Calculated properties

When a 2D slab of rhombohedral molybdenum disulfide (1 layer) is calculated with PBE+D3(BJ), the effective mass of electrons is 0.48 m_e.
When a (010) slab of cadmium mercury zinc telluride CdHgZnTe$_3$ [#44] (6.7 Å film) is calculated with SevenNet-l3i5 (machine-learned potential), the surface energy γ is 0.2 J/m^2.
We ran DFT (PBEsol) on a (11$\bar{2}$0) slab of CdZnNF [#156] (6.8 Å film) and found that its E$_{vac}$ − E$_{CBM}$ is 4.8 eV.
We ran hybrid DFT (HSE06) on a (010) slab of In$_2$AlPSb$_2$ [#44] (4.4 Å film) and found that its calculated smallest valence-to-conduction band gap at the same k-point is 1.294 eV.
We ran rev-vdW-DF2 on S substituting for Se (next to 3 Sb) in GeSb2Se4 [R3m] (1 in 16) and found that its substitution energy E$_{sub}$ is -0.1 eV.
We ran MACE-MPA-0 (machine-learned potential) on a (100) slab of cadmium zinc telluride CdZn$_2$Te$_3$ [#119] (11.0 Å film) and found that its surface energy γ is 0.2 J/m^2.
We ran hybrid DFT (HSE06) on a (11$\bar{2}$0) slab of gallium aluminum phosphide GaAl$_2$P$_3$ [#156] (9.7 Å film) and found that its calculated smallest valence-to-conduction band gap at the same k-point is 1.864 eV.
When a (100) slab of titanium tungsten oxide TiWO$_5$ [#31] (5.7 Å film) is calculated with DFT (PBE), the VBM depth below vacuum is 7.1 eV.
When PtPdGeSi [#31] is calculated with MACE-MPA-0 (machine-learned potential) (remark: without LO-TO splitting), the ω$_{max}$(Γ) is 340 1/cm.
We ran rev-vdW-DF2 on a sheet of CrOCl [Pmmn] (2 layers) and found that its magnetization M is 1.0 μB/atom.
We ran DFT (r2SCAN) on Cd$_4$Hg$_2$S$_3$Se$_3$ [#156] and found that its lattice parameter along the a axis is 4.266 angstrom and its cell parameter along the c axis is 20.88 angstrom.
When a 2D slab of Pt$_4$SeS$_5$Te$_2$ is calculated with HSEsol (remark: doubtful), the E$_{vac}$ − E$_{CBM}$ is 5.0 eV.
When the point defect P$_{\mathrm{N}}$ in wurtzite gallium nitride (1 in 18) is calculated with PBE0@PBE, the calculated largest energy gap near the Fermi level is 3.067 eV and the calculated energy separation between the highest filled and lowest empty states is 3.067 eV. Measurements on undoped GaN (2H, P63mc) find a band gap of 3.39 eV (300 K).
We ran DFT (PBE) on the lutetium ruthenium silicide LuRu$_2$Si$_2$ [#139] and found that its lattice parameter along the a axis is 4.157 angstrom and its cell parameter along the c axis is 9.479 angstrom. In the lab, it shows a = 4.131, c = 9.411 Å (diffraction).
We ran DFT (r2SCAN) on the neutral point defect Va$_{\mathrm{Ca}}$ in lithium calcium nitride LiCaN [#62] (24-atom cell, from the pure elements) and found that its formation enthalpy is 4.5 eV.
When a (100) slab of scandium aluminum nitride Sc$_5$AlN$_6$ [#12] (6.7 Å film) is calculated with DFT (PBE), the surface energy γ is 1.1 J/m^2.
We ran DFT (PBE) on a (11$\bar{2}$0) slab of stumpflite (PtSb) (8.5 Å film) and found that its work function is 4.6 eV.
We ran HSEsol on the neutral point defect Va$_{\mathrm{O}}$ (next to 2 Ge and 1 Ti) in TiGeO$_4$ [#65] (24-atom cell) and found that its calculated largest energy gap near the Fermi level is 0.931 eV and its calculated energy separation between the highest filled and lowest empty states is 0.931 eV.
We ran SevenNet-l3i5 (machine-learned potential) on MgZn$_2$Si$_2$GeP$_6$ [#8] and found that its aggregate shear-wave velocity V$_S$ is 2.610 km/s and its Debye temperature from elastic wave velocities is 317.1 K.
When a thin (100)-oriented layer of NbAsP (about 8 Å thick (on the ordered crystal's own axes)) is calculated with optB86b-vdW, the N(E) within ~0.2 eV of E$_F$ is 0.430 states/eV per atom.
When a sheet of alpha-MgCl2 [R-3m] (3 layers) is calculated with WC, the orientationally averaged effective hole mass (harmonic average) is 5.748 m_e.
We ran DFT (PBEsol) on a (100) slab of tungsten molybdenum silicide W$_2$MoSi$_6$ [#12] (15.6 Å film) and found that its work function is 4.5 eV.
When the neutral point defect Ga$_{\mathrm{Nb}}$ in lacunar spinel GaNb$_4$Se$_8$ (26-atom cell) is calculated with DFT (PBE), the average nearest-neighbor outward relaxation at the defect site is 0.014 angstrom and the displacement d$_{max}$ of the most displaced host atom is 0.147 angstrom.
We ran DFT (PBEsol) on a (100) slab of SnGeO$_4$ [#65] (6.5 Å film) and found that its E$_{vac}$ − E$_{CBM}$ is 7.0 eV.
We ran hybrid DFT (HSE06) on a (010) slab of Nb$_2$Cr$_2$CN [#11] (9.1 Å film) (remark: doubtful) and found that its calculated bandgap energy is 0.0 eV.
We ran WC on a (010) slab of o-hafnium oxide [#29] (15.0 Å film) and found that its E$_{vac}$ − E$_{CBM}$ is 3.4 eV. When HfO2 (phase not stated) is measured, the electron affinity is 2.5 eV.
We ran MACE-MPA-0 (machine-learned potential) on the neutral point defect O$_{\mathrm{i}}$ in lanthanum ruthenium carbide LaRu$_3$C$_2$ [#191] (36-atom cell, from the pure elements) and found that its formation enthalpy is 0.2 eV.
When the (001) surface of orthorhombic CaTiO3 [Pnma] (8.0 Å film) is calculated with DFT (PBE) (remark: doubtful: it includes the strain energy of another functional's geometry), the surface energy γ is 1.0 J/m^2.
We ran DFT (PBEsol) on Cd$_4$S$_2$SeTe [#8] and found that its enthalpy of formation is -0.5 eV/atom.
We ran DFT (LDA) on a (010) slab of intermetallic WMo [#65] (9.0 Å film) (remark: doubtful: it includes the strain energy of another functional's geometry) and found that its surface energy γ is 3.5 J/m^2.
When a (10$\bar{1}$0) slab of wurtzite gallium antimonide (14.9 Å film) is calculated with HSE06@PBE, the calculated smallest valence-to-conduction band gap at the same k-point is 1.163 eV. In the lab, GaSb (P63mc) shows a band gap of 0.84 eV (nanostructure, monochromated valence EELS onset).
We ran PBE+D3(BJ) on the neutral point defect O$_{\mathrm{i}}$ in WMoS$_2$Se$_2$ [#187] (24-atom cell, from the pure elements) and found that its formation enthalpy is 0.9 eV.